Simulation summary

We ran LDA on K2Ag2SeTe [No. 99] and found that its calculated E_gap is 0.4 eV.
When Ga2SiO5 [No. 58] (-0.5% biaxial strain in the (010) plane) is calculated with SevenNet-l3i5+D3(BJ) (machine-learned potential), the average volume per atom is 12 A^3/atom.
When the cadmium telluride CdTe (+2% biaxial strain in the (111) plane) is calculated with bond-order (force field), the average volume per atom is 35 A^3/atom. In the lab, unstrained CdTe (F-43m) shows a volume of 34.01 Å³/atom (diffraction).
When the calcium chromium nickel oxide CaCr3Ni4O12 [No. 204] is calculated with r²SCAN, the net spin moment is 0.6 μ_B/atom.